Calculated properties

| formula | symmetry | case | experiment | theory | remark | E<sub>form</sub> [eV per atom] |
|---|---|---|---|---|---|---|
| RuNiGeSi | Pm | - | - | MACE-MPA-0 (machine-learned potential) | - | -0.42 |
| K<sub>2</sub>Zn<sub>6</sub>O<sub>7</sub> | P4<sub>2</sub>/mnm | - | - | DFT-PBEsol | - | -1.46 |
| BaAl<sub>2</sub>SnO<sub>6</sub> | R32 | - | - | DFT-r2SCAN | - | -2.61 |
| CsCuCoF<sub>5</sub> | C2/c | - | - | PBE+U | - | -2.37 |
| Ti2PtZn | P4/mmm | - | - | vdW-DF | doubtful: it includes the strain energy of another functional's geometry | -0.51 |
| CrNbSe4 | Cmmm | - | - | DFT-PBEsol | - | -0.50 |
| Ti4Al3Ru | Im-3m | - | - | DFT-PBEsol | - | -0.36 |
| Al<sub>2</sub>TeSe | R3m | - | - | DFT (LDA) | doubtful: it includes the strain energy of another functional's geometry | -0.47 |
| Al<sub>4</sub>B<sub>4</sub>N<sub>7</sub>P | Pm | - | - | DFT (LDA) | doubtful: it includes the strain energy of another functional's geometry | -1.00 |
| SnPbGe<sub>2</sub>P<sub>2</sub>As<sub>2</sub> | Cm | - | - | DFT-PBEsol | - | 0.04 |
| stannite Cu<sub>2</sub>MnSnS<sub>4</sub> | I-42m | - | - | DFT (LDA) | - | -0.47 |
| NaSb | F-43m | - | NaSb (P21/c): formation enthalpy = -66.2 kJ/mol (at 298 K) | PET-OMat-S (machine-learned potential) | - | 0.57 |
| GeCr<sub>2</sub>SiSe<sub>6</sub> | R3 | - | - | revPBE | doubtful: it includes the strain energy of another functional's geometry | -0.40 |
| W<sub>4</sub>Mn<sub>2</sub>B | Fd-3m | - | - | DFT-PBE | - | -0.01 |
| TiZrC<sub>2</sub> | P6<sub>3</sub>mc | - | - | DFT-r2SCAN | doubtful: it includes the strain energy of another functional's geometry | -0.50 |
| TiS | Cmcm | - | TiS (P63/mmc): formation enthalpy = -282.1 kJ/mol (298.15 K) | PET-MAD-S 1.6 (machine-learned potential) | - | -1.62 |
| SnPb5C4Ge2 | P3m1 | - | - | DFT-PBEsol | - | 1.02 |
| rock-salt ZnO | Fm-3m | - | ZnO (hexagonal, P63mc): formation enthalpy = -348 kJ/mol (293 K) | DFT-r2SCAN | doubtful: it includes the strain energy of another functional's geometry | -1.56 |
| CsCu2I3 | Cmcm | - | - | SevenNet-0 (machine-learned potential) | doubtful: it relaxed to a cell whose proportions differ from the given one's by over 8% | -0.75 |
| ScBiO<sub>3</sub> | Cc | - | - | DFT-PBEsol | - | -2.45 |
| KYSn2O6 | Amm2 | started as Amm2 | - | AM05 | doubtful: it includes the strain energy of another functional's geometry | -2.03 |
| SrLa<sub>2</sub>SnO<sub>6</sub> | R32 | - | - | PW91 | doubtful: it includes the strain energy of another functional's geometry | -2.61 |
| Cd<sub>3</sub>Zn<sub>3</sub>SSe<sub>5</sub> | P3m1 | - | - | RPBE | - | -0.66 |
| Sc2O3 | C2/m | - | Sc2O3 (cubic, Ia-3): formation enthalpy = -1908 kJ/mol (298 K) | DFT-PBE | - | -3.44 |